First-principles data

formula & symmetry & case & measured & functional & remark & result \\
\hline
Ge$_2$BiGaTe$_5$ & P3m1 & P3m1-type order, 30% pairs of dissimilar atoms & - & MACE-MPA-0 (machine-learned potential) & doubtful: it includes the strain energy of another functional's geometry & formation enthalpy -0.2 eV/atom \\
Pb$_2$SSe & - & isolated sheet, uniaxial strain of +1% in the sheet plane, transverse to the shortest primitive vector & - & GGA-PBE & - & in-plane transverse strain -0.418 % \\
Cd$_4$SSe$_2$Te & Pm & - & - & Stillinger-Weber (force field) & - & atomic volume 28 Å³/atom \\
Se & Pm$\bar{3}$m & - & - & r2SCAN+D3(BJ) & doubtful: it includes the strain energy of another functional's geometry & energy per atom referenced to the P3121 structure 191.8 meV atom⁻¹ \\
Ge3Si5 & Amm2 & -0.8% uniaxial strain along [010] & - & SevenNet-l3i5 (machine-learned potential) & - & total energy per atom referenced to zero strain 0.489 meV atom⁻¹; axial stress under uniaxial loading (tensile positive) -0.907 GPa \\
Sr2CaTi2O7 & I4mm & +1.5% biaxial strain in the (100) plane & - & GGA-PBE & - & atomic volume 13 Å³/atom \\
TaSbSe$_5$ & I4mm & - & - & MACE-MPA-0 (machine-learned potential) & without LO-TO splitting & top zone-centre optical mode 253 cm⁻¹ \\
In2TeSe & R3m & - & - & DFT-LDA & doubtful & VRH shear modulus G 14.33 GPa; Hill-averaged Young's modulus 36.68 GPa; C$_{11}$ 63.54 GPa; C$_{12}$ 20.42 GPa; C$_{13}$ 15.50 GPa; C$_{33}$ 33.55 GPa \\
BiSbSeTe$_2$ & - & isolated sheet & - & GGA-PBE & - & conduction band minimum below the vacuum level 4.4 eV \\
TaNbCN & R$\bar{3}$m & R$\bar{3}$m-type order, 38% pairs of dissimilar atoms & - & PET-MAD-S 1.6 (machine-learned potential) & - & atomic volume 11 Å³/atom \\
GeSb$_2$SeTe$_3$ & - & isolated sheet, both in-plane lattice constants changed by +2% & - & PET-OMAD-S (machine-learned potential) & without LO-TO splitting & top zone-centre optical mode 172 cm⁻¹ \\
ordered Ba₀.₅Sr₀.₅HfO₃ & P4/mmm & +1.6% axial strain along [100] at fixed cross-section & - & AM05 & - & computed direct band gap 3.763 eV \\
In$_2$AlAs$_2$Sb & P3m1 & biaxially strained by -2.4% in the (0001) plane, cell otherwise fixed & - & MACE-MPA-0 (machine-learned potential) & - & total energy per atom referenced to zero strain 12.31 meV atom⁻¹; direction-averaged in-plane stress σ$_{ip}$ (positive for tension) -2.955 GPa \\
CaCd$_2$ZnO$_4$ & P3m1 & - & - & HSE06@PBE & - & computed direct band gap 1.773 eV \\
WSSe & P$\bar{6}$m2 & under biaxial strain of -1% in the (0001) plane & - & SevenNet-0+D3(BJ) (machine-learned potential) & - & atomic volume 19 Å³/atom \\
MnFeCo3Ni3 & P4mm & +4.5% uniaxial strain along [001] & - & r²SCAN & - & total magnetic moment per atom 1.7 μB per atom \\
fluorite-type ScH2 & Fm-3m & +1% biaxial strain in the (001) plane & - & r²SCAN & without LO-TO splitting & top zone-centre optical mode 1220 cm⁻¹ \\
B2 YMg & Pm$\bar{3}$m & - & volume = 27.37 Å³/atom (diffraction) & PET-OMAD-S (machine-learned potential) & - & atomic volume 27 Å³/atom \\
BaSrZr2O6 & Amm2 & - & - & rigid-ion Morse (force field) & doubtful & energy per atom referenced to the Fm$\bar{3}$m structure -1.76 meV atom⁻¹ \\
Ir$_3$Co$_7$ & P3m1 & biaxially strained by +1% in the (0001) plane, cell otherwise fixed & - & GGA-PBEsol & - & total magnetic moment per atom 1.1 μB per atom \\
TiMoCN & P3m1 & on the lattice of ZrMoCN & - & r²SCAN & - & electronic density of states near the Fermi level (within about 0.2 eV) 0.852 states/eV per atom; Fermi-surface average of v$_F$ 2.606 10⁵ m/s \\
Cd$_2$SnS$_3$ & P$\bar{3}$m1 & - & - & WC & - & atomic volume 21 Å³/atom \\
hexagonal WC & - & keeping the WN lattice & unstrained WC (P-6m2): Young's modulus = 690 GPa (ceramic), C11 = 720 GPa (single crystal, ultrasonic pulse-echo), C12 = 254 GPa (single crystal, ultrasonic pulse-echo), C13 = 267 GPa (single crystal); unstrained WC (hexagonal, P-6m2): shear modulus = 282 GPa & DFT-LDA & - & electronic density of states near the Fermi level (within about 0.2 eV) 0.134 states/eV per atom; VRH shear modulus G 321.3 GPa; Hill-averaged Young's modulus 783.0 GPa; C$_{11}$ 846.3 GPa; C$_{12}$ 300.8 GPa; C$_{13}$ 217.6 GPa \\
CeAlSn & I41md & -2.4% biaxial strain in the (001) plane & - & PET-OMat-S (machine-learned potential) & - & total energy per atom referenced to zero strain 6.849 meV atom⁻¹; direction-averaged in-plane stress σ$_{ip}$ (positive for tension) -2.127 GPa \\
GeTe & F$\bar{4}$3m & - & GeTe (R3m): formation enthalpy = -49.5 kJ/mol (powder, 298 K) & DFT-LDA & - & formation enthalpy 0.3 eV/atom \\
In$_6$Sb$_5$N & P31m & under biaxial strain of -3.6% in the (0001) plane & - & r²SCAN & - & electronic density of states near the Fermi level (within about 0.4 eV) 0.094 states/eV per atom; total energy per atom referenced to zero strain 30.14 meV atom⁻¹; direction-averaged in-plane stress σ$_{ip}$ (positive for tension) -4.495 GPa \\
ZrTiGe$_2$Se$_8$ & Immm & - & - & MACE-MPA-0 (machine-learned potential) & - & formation enthalpy -0.5 eV/atom \\
ScB$_3$N$_4$ & Pmm2 & - & - & DFT-LDA & - & atomic volume 9 Å³/atom \\
wurtzite BN & - & under biaxial strain of -0.8% in the (10$\bar{1}$0) plane & - & PET-OMat-S (machine-learned potential) & - & total energy per atom referenced to zero strain 2.388 meV atom⁻¹; direction-averaged in-plane stress σ$_{ip}$ (positive for tension) -8.183 GPa \\
Cd$_2$Zn$_3$Se$_3$Te$_2$ & R3m & - & - & TPSS & doubtful: it includes the strain energy of another functional's geometry & formation enthalpy -0.5 eV/atom \\
Mn$_7$Co$_5$O$_{16}$ & C2 & - & - & PBE+U & - & total magnetic moment per atom 0.1 μB per atom \\
Na$_3$V$_6$N$_{11}$ & P4bm & under biaxial strain of +2.4% in the (100) plane & - & PET-MAD-S 1.6 (machine-learned potential) & - & atomic volume 15 Å³/atom \\